[HSE06+D3] NiSnSi2As4 [I-42m]: V/N = 21.0 A^3/atom
[HSE06] Cs3Ga2(NH3)(NH2)F8 [P1]: V/N = 16.9 A^3/atom
[r2SCAN+rVV10] ordered Mg0.75Hg0.25Te2 [R-3]: V/N = 29.6 A^3/atom
[r²SCAN] LiCa7Mg16F48 [P1]: V/N = 12.9 A^3/atom
[r2SCAN+D4] La4O4Te [I4/mmm]: V/N = 24.1 A^3/atom
[r²SCAN] Mg9PtAu8Sn5Ge4 [I-4m2]: V/N = 21.0 A^3/atom
[r²SCAN] RbFe12Co14Ga4 [P4/mmm]: V/N = 13.6 A^3/atom
[r2SCAN+U] CuMg14CdO16 [Pmmm]: V/N = 9.6 A^3/atom
[vdW-DF-cx] Cu2Bi3I2 [R-3m]: V/N = 30.7 A^3/atom
[r2SCANh] Li3In17N18 [Cm]: V/N = 14.6 A^3/atom
[r2SCAN+U] Cr2TiO5 [C2/c]: V/N = 10.2 A^3/atom
[r²SCAN] Nd8TaO4(AsO4)7 [P1]: V/N = 13.4 A^3/atom
[r²SCAN] BiInO3 [Pnma]: V/N = 14.6 A^3/atom; vs experimental value: volume 13.99 Å³/atom (diffraction)
[r²SCAN] Cu2CdGe3S8 [P-4]: V/N = 21.2 A^3/atom
[r²SCAN] BaSrCaMoO6 [F-43m]: V/N = 14.4 A^3/atom
[r²SCAN] RaBa3Al8O16 [P-31m]: V/N = 14.7 A^3/atom